DFT results

Compound; Space group; System; Method; Mean atomic volume [Å3/atom]; expt.
C3 Ge5; Cm; (001) plane strained biaxially by +1.5%; PBEsol; 14.7; -
vanadium osmium boride VOs3B4; Cmcm; -; PBE; 10.4; -
Nb; -; (001) plane strained biaxially by +0.75%; PET-OMAD-S (machine-learned potential); 17.6; unstrained Nb (Im-3m): volume = 17.98 Å³/atom (diffraction)
Ru4Rh intermetallic; I4/mmm; -; PBE; 13.9; -
Au; -; -; PBEsol; 17.0; volume = 16.96 Å³/atom (diffraction)
MgZn3O4; Cm; -; r²SCAN; 11.9; -
magnesium zinc selenide MgZnSe2; R3m; +0.5% [11-20] uniaxial strain; PBEsol; 24.2; -
As3 B2 Ga1; Imm2; (001) plane strained biaxially by +0.5%; PET-OMat-S (machine-learned potential); 16.9; -
tin zirconium titanium oxide Sn2ZrTiO6; R3m; -; r²SCAN; 13.6; -
hafnium zirconium titanium oxide HfZrTiO6; Imm2; -; PBEsol; 10.2; -
S1 Se1 Zn2; P-4m2; -; rVV10; 22.1; -
ZrTiO4; Cmmm; -0.8% biaxial strain in the (100) plane; PET-MAD-S 1.6 (machine-learned potential); 11.5; -